Calculations on ReNbO6 (P-421m) with r²SCAN+rVV10 yield an incompressibility of 78 GPa.

Calculations on ThPd2La4Te8 (I-4) with r²SCAN+rVV10 yield an incompressibility of 55 GPa.

Calculations on Nd7CO10 (P-1) with r²SCAN yield an incompressibility of 126 GPa.

Calculations on Al2HgF6 (Fd-3m) with r²SCAN+rVV10 yield an incompressibility of 95 GPa.

Calculations on ScK3F6 (Ia-3) with r²SCAN yield an incompressibility of 35 GPa.

With r²SCAN, we obtain for ZnK2O2 (Ibam) an incompressibility of 52 GPa.

With r²SCAN, we obtain for Ti8O15 (C2/m) an incompressibility of 82 GPa.

Calculations on Mg2SrAs2 (P63/mmc) with r²SCAN yield an incompressibility of 51 GPa.

Calculations on Ge2Si5H2 (Pm) with r²SCAN+D4 yield an incompressibility of 22 GPa.

With PBEsol, we obtain for Ti2Ir2PtZn (C2/m) an incompressibility of 237 GPa.

Calculations on UTl4O5 (I4/m) with r²SCAN yield an incompressibility of 41 GPa.

With r²SCAN+U, we obtain for Mn14Mg13O42 (R-3) an incompressibility of 163 GPa.

Calculations on Zr2ScN3 (P-3m1) with r²SCAN yield an incompressibility of 246 GPa.

Calculations on Ga2BeSiN4 (Pna21) with r²SCAN yield an incompressibility of 214 GPa.

With r²SCAN, we obtain for LiLa2NbO6 (P21/c) an incompressibility of 103 GPa.

With r²SCAN, we obtain for MoZrSc2N4 (P-1) an incompressibility of 243 GPa.

Calculations on Ta4NaSb2 (I4/mmm) with r²SCAN+rVV10 yield an incompressibility of 87 GPa.

With r²SCAN, we obtain for LiBa2B5O10 (P21/m) an incompressibility of 77 GPa.

Calculations on SnTi2O6 (P-31m) with r²SCAN yield an incompressibility of 222 GPa.

Calculations on AgPd2Ni3 (P-1) with r²SCAN yield an incompressibility of 168 GPa.

With r²SCAN, we obtain for Sn2RhSr4O10 (P21/c) an incompressibility of 145 GPa.

With r²SCAN+rVV10, we obtain for PtBa4Se3 (I4/mmm) an incompressibility of 41 GPa.

Calculations on ScY3O6 (Ia-3) with r²SCAN yield an incompressibility of 153 GPa.

With r²SCAN+U+rVV10, we obtain for Cu14MgO16 (P-1) an incompressibility of 124 GPa.

Calculations on Be13C5N2 (Pnnm) with r²SCAN yield an incompressibility of 205 GPa.

Calculations on LiBSe2 (P-4m2) with r²SCAN+rVV10 yield an incompressibility of 64 GPa.

Calculations on Sn3Al5Ir8W2Ta6Li3 (R3m) with r²SCAN yield an incompressibility of 200 GPa.

Calculations on NaHf4B6Bi2 (P-3m1) with r²SCAN yield an incompressibility of 74 GPa.

Calculations on La3Sb2N (Pnma) with r²SCAN+rVV10 yield an incompressibility of 56 GPa.

Calculations on Nd2O3 (R-3c) with r²SCAN yield an incompressibility of 125 GPa. As measured, Nd2O3 (P-3m1) has a bulk modulus of 142 GPa (XRD under pressure).

With r²SCAN, we obtain for RbBa4Nb13O22 (I4mm) an incompressibility of 159 GPa.

Calculations on BaZn2As2O8 (P21/c) with r²SCAN yield an incompressibility of 55 GPa.